DFT results

## orthorhombic BiSc₃Te₂ (001) surface (No. 71), 12.4 Å slab
optB86b-vdW results
computed energy band gap: 0.00 eV

## monoclinic ordered Ba₀.₅Sr₀.₅Nb₂O₆ (No. 10)
r2SCAN results
computed energy band gap: 3.08 eV
measured: Ba0.5Sr0.5Nb2O6 (tetragonal tungsten bronze, P4bm): band gap = 3.26 eV (ceramic, spectroscopic ellipsometry)

## tetragonal CoSn₂ (101) surface (No. 140), 6.1 Å slab
PBEsol results
computed energy band gap: 0.00 eV

## hexagonal C40 Si₂Ti (112̄0) surface, 6.2 Å slab
HSE06 results
computed energy band gap: 0.00 eV
measured: bulk Si2Ti (ε): band gap = 0 eV (metallic, no gap)

## trigonal F₆HgNaRb (No. 149)
HSE06 results
remark: doubtful: the cells may differ in a second way, such as a distortion that only some of them made, so their differences needn't come from the stated change
computed energy band gap: 0.00 eV

## TaCo (P63/mmc), (10-10) surface, 4.3 Å film
r2SCAN results
computed energy band gap: 0.00 eV

## monoclinic Ag₂GeS₃ (010) surface (No. 9), 18.1 Å slab
r²SCAN+D3(BJ)-ATM results
computed energy band gap: 1.30 eV
measured: bulk Ag2GeS3 (Cmc21): band gap = 2.04 eV (powder, UV-vis diffuse reflectance)

## monoclinic AsBa₂GaSn (No. 11)
r2SCAN results
remark: doubtful: the gap is so narrow that the bands may be crossed or inverted
computed energy band gap: 0.07 eV

## Ta4VB6 (P2/m)
PBEsol+DMFT results
computed energy band gap: 0.00 eV

## tetragonal AgAsNa₂S₄ (No. 82)
LDA results
computed energy band gap: 1.15 eV

## tetragonal C₄Nb₄Ti (001) surface (No. 87), 4.4 Å slab
r²SCAN+SOC results
computed energy band gap: 0.00 eV

## bcc V (111) surface, 16.2 Å slab
HSE06 results
computed energy band gap: 0.00 eV
measured: bulk V (Im-3m): band gap = 0 eV (a metal, no gap)